First-principles data

In the lab, Ba2 Ge1 (Pnma) shows a volume of 38.42 Å³/atom (diffraction). With DFT (PBE), we obtain for Ba2 Ge1 (space group Pnma) a volume of 39.9 Å³/atom.

With AM05, we obtain for a neutral Si vacancy in HfSiO4 (space group F-43m) (24-atom cell) a net spin moment of the cell of 4 μB and a largest spin moment on one atom of 1.146 μB.

Calculations on bcc Sr(001) (16.3 Å thick film) with DFT-LDA (remark: doubtful) yield a density of states within about 0.2 eV of the Fermi level of 1.466 states/eV per atom.

Calculations on a neutral O vacancy (site 3 of 4) in CdInAlO4 (space group R3m) (28-atom cell, from the pure elements) with WC (remark: doubtful: it includes the strain energy of another functional's geometry) yield a formation energy of 5.29 eV.